Computed values

We ran r2SCAN+rVV10 on LiMoAsS [R3m] and found that its shear elastic modulus is 55 GPa and its E is 135 GPa.
When Ag₃(HSeO₄)(SeO₄) [P1] is calculated with DFT (r2SCAN), the shear elastic modulus is 10 GPa and the E is 26 GPa.
When MgGeBi₂ [I4̄2d] is calculated with r2SCAN+rVV10, the shear elastic modulus is 15 GPa and the E is 39 GPa.
We ran DFT (r2SCAN) on Ni₁₆CoFe₆Si₇O₄₀ [Imm2] and found that its shear elastic modulus is 90 GPa and its E is 235 GPa.
When Fe₂Be₁₅B₂ [R3̄m] is calculated with DFT (r2SCAN), the shear elastic modulus is 157 GPa and the E is 355 GPa.
When Co₁₃Ir₂Pd₂B₂ [P2/m] is calculated with DFT (r2SCAN), the shear elastic modulus is 75 GPa and the E is 202 GPa.
When CdAl₂SnAs₄ [I4̄2m] is calculated with r2SCAN+rVV10, the shear elastic modulus is 34 GPa and the E is 87 GPa.
We ran r2SCAN+rVV10 on Cs₂In₃ [I4/mmm] and found that its shear elastic modulus is 14 GPa and its E is 34 GPa.
When Mn₄Ni₄SbAs₃ [P4̄3m] is calculated with DFT (r2SCAN), the shear elastic modulus is 50 GPa and the E is 133 GPa.
We ran r2SCAN+rVV10 on CaMg₂Se₃ [I4/mmm] and found that its shear elastic modulus is 41 GPa and its E is 101 GPa.
We ran DFT (r2SCAN) on Co3Ge [Fm-3m] and found that its shear elastic modulus is 82 GPa and its E is 215 GPa.
We ran r2SCAN+U on SrGdMnGeO₆ [P2₁] and found that its shear elastic modulus is 89 GPa and its E is 225 GPa.
We ran r2SCAN+U on Li2MgFeO4 [C2221] and found that its shear elastic modulus is 93 GPa and its E is 223 GPa.
We ran DFT (r2SCAN) on Ag₂CuPS₄ [I4̄] and found that its shear elastic modulus is 14 GPa and its E is 38 GPa.
When Pt₅CuIn₄ [Pmm2] is calculated with BEEF-vdW, the shear elastic modulus is 42 GPa and the E is 113 GPa.
When Bi2O3 [P63] is calculated with DFT (r2SCAN), the shear elastic modulus is 8 GPa and the E is 20 GPa. When Bi2O3 (β (tetragonal)) is measured, the Young's modulus is 90 GPa (490 nm film on fused quartz, (021) oriented, nanoindentation).
When Ti3Ni8Zn5 [Pm-3m] is calculated with DFT (r2SCAN), the shear elastic modulus is 50.1 GPa and the E is 137 GPa.
We ran r2SCAN+U on Co2SiO4 [Fd-3m] and found that its shear elastic modulus is 90 GPa and its E is 236 GPa. In experiments on Co2SiO4 (phase not stated), the shear modulus is 62 GPa (300 K, isotropic average).
When Tl₃FeI₅ [Pma2] is calculated with r2SCAN+U+rVV10, the shear elastic modulus is 9 GPa and the E is 23 GPa.
We ran r2SCAN+D4 on NbO2I [Pnma] and found that its shear elastic modulus is 26 GPa and its E is 64 GPa.
When BaFe₂O₄ (barium monoferrite) [Cmc2₁] is calculated with r2SCAN+U, the shear elastic modulus is 32 GPa and the E is 85 GPa.
When SrRuO₃ (SRO) [P6₃/mmc] is calculated with DFT (r2SCAN), the shear elastic modulus is 52 GPa and the E is 137 GPa. Experiment gives SrRuO3 (Pnma) a shear modulus of 60.1 GPa (sound velocities) and a Young's modulus of 161 GPa (sound velocities).
We ran DFT (r2SCAN) on Hf₃W₂Tc₄Zn [R3m] and found that its shear elastic modulus is 54 GPa and its E is 148 GPa.
When Rb₄K₂Zr₂Se₂BrClF₈ [P4mm] is calculated with DFT (r2SCAN), the shear elastic modulus is 10 GPa and the E is 26 GPa.
We ran DFT (r2SCAN) on LiLuScTaO₆ [R3] and found that its shear elastic modulus is 70 GPa and its E is 179 GPa.
We ran DFT (r2SCAN) on Fe₂SiO₅ [I4₁/amd] and found that its shear elastic modulus is 84 GPa and its E is 221 GPa.
We ran r2SCAN+rVV10 on AgAuF₅ [C2] and found that its shear elastic modulus is 14 GPa and its E is 37 GPa.
We ran DFT (r2SCAN) on Zn₂V₂O₇ (zinc pyrovanadate) [P1̄] and found that its shear elastic modulus is 37 GPa and its E is 99 GPa.
We ran r2SCAN+rVV10 on Li₂BeSiO₄ (lithium beryllium silicate) [I4̄] and found that its shear elastic modulus is 76 GPa and its E is 188 GPa.
When Na₃Mg₃Hf₇TaN₁₄ [R3] is calculated with DFT (r2SCAN), the shear elastic modulus is 143 GPa and the E is 342 GPa.
When TaCoNiAl [F4̄3m] is calculated with DFT (r2SCAN), the shear elastic modulus is 91.4 GPa and the E is 238 GPa.
We ran DFT (r2SCAN) on Ta₂₄Os₅Au₃ [C222] and found that its shear elastic modulus is 119 GPa and its E is 308 GPa.